DFT results

formula	symmetry	system	experiment	theory	remark	result
triclinic MnO6RhSm2	P-1	ion: Cu, by: interstitial, directions: 1	-	r²SCAN (on a learned potential's structures, which DFT didn't relax again where its forces were small, with any size correction from that potential's own relaxations)	here with no correction for the supercell's size	migration barrier for interstitial Cu along the easiest path 1.201 eV
beta-NaFeO2-type GeN2Zn	-	atoms: as cut	band gap = 3.3 eV (orthorhombic, direct)	G0W0 from r²SCAN	-	theoretical band gap by G0W0 3.50 eV
monoclinic B24NNi32	C2	no spin	-	r2SCAN	-	formation energy -0.23 eV/atom
orthorhombic In2O12W3	Pbcn	-	-	HSE06	-	theoretical band gap 6.15 eV
orthorhombic AuLa3N	Pnma	(1 0 0)-oriented surface	-	r2SCAN	-	work function 2.41 eV
AgZnGaSe3	C2221	-	-	DD-RSH-CAM with spin-orbit coupling	-	theoretical excess of the least direct gap over the band gap by DD-RSH-CAM 0.00 eV
tetragonal Ag2HgSiTe4	I-42m	(0 0 1)-oriented surface	-	the study of adsorption in HSE06 (starting from r²SCAN+rVV10's structures)	-	adsorption energy of O by HSE06 0.95 eV; adsorption energy of S by HSE06 1.03 eV; adsorption energy of O less that of S by HSE06 -0.09 eV
β-Ta	P42/mnm	-	Ta (Im-3m): bulk modulus = 200 GPa	r2SCAN	-	bulk modulus 205 GPa
hexagonal Gd2O2S	-	-	optical gap = 4.6 eV (roughly, at an unstated temperature)	HSE06	-	theoretical least direct gap 4.31 eV
orthorhombic As2Ge2Hf3Pd4	Immm	-	-	r2SCAN	-	theoretical band gap 0.00 eV
Pd4Ge	P-1	(113) surface	-	RPBE	-	surface energy 1.02 J/m2
cubic AuBiPd2	Fm-3m	-	-	r²SCAN+rVV10	-	volume 18.0 Å³/atom
Heusler AlPd2Sc	Fm-3m	-	-	LDA	-	shear modulus 46 GPa; Young's modulus 125 GPa
alpha-CuNb2O6	-	(0 1 0)-oriented surface	-	r2SCAN	-	ionization energy 6.70 eV
In2Te	P-3m1	-	-	r2SCAN	-	bulk modulus 20 GPa
HgCd2Te2S	Cmc21	-	-	r²SCAN+rVV10	-	shear modulus 14 GPa; Young's modulus 38 GPa